When a (110) slab of tetragonal Fe1 Ga1 Mn1 (I4mm) (7.3-Å-thick slab) is calculated with hybrid DFT (HSE06) (remark: doubtful: it includes the strain energy of another functional's geometry), the surface formation energy is 0.47 J/m².
We ran DFT-PBEsol on rhombohedral Al1 Ga1 Se3 (R3c) and found that its unit-cell edge length a is 6.439 Å, its lattice parameter c is 17.39 Å, its theoretical density is 5.321 g cm⁻³, its mean NN distance is 2.524 Å and its shortest interatomic distance d_min is 2.524 Å.
Experimentally, undoped ZnSnO3 (R-3) has an optical gap of 3.7 eV (at an unstated temperature, by optical absorption). We ran hybrid DFT (HSE06) on a tantalum dopant on a tin site (Ta_Sn) in ilmenite-type zinc tin trioxide (Ta doping level: 25%) and found that its calculated largest spacing between adjacent energy levels near the Fermi level is 3.143 eV and its calculated highest occupied to lowest unoccupied eigenvalue gap is 0.000 eV.
We ran DFT-PBEsol on a bromine dopant on an iodine site (Br_I) in tetragonal Ag1 Cu2 I4 (I-4) (on 1 of 20 sublattice sites) and found that its ΔE_sub is -0.11 eV.
When a neutral niobium vacancy defect (Vac_Nb) (site 3 of 3) in monoclinic C6 Nb5 Ti1 (C2/m) (36-site supercell) is calculated with hybrid DFT (HSE06), the mean density of states in a window of roughly ±0.4 eV centred on E_F is 0.235 states/eV per atom.
We ran HISS on a 2D sheet of hexagonal Se2 Sn1 Zn1 (P63mc) (number of layers: 2) (remark: doubtful) and found that its VBM depth below vacuum is 7.03 eV.
When a palladium dopant on an iridium site (Pd_Ir) in tetragonal Ir1 Ni2 Rh1 (I-4m2) (on 1 of 9 sublattice sites) is calculated with DFT (r2SCAN), the mean density of states in a window of roughly ±0.4 eV centred on E_F is 1.327 states/eV per atom.
We ran hybrid DFT (HSE06) on a (100) slab of monoclinic Ga1 In1 S2 (P21/m) (12.7-Å-thick slab) and found that its calculated VBM–CBM gap is 1.66 eV.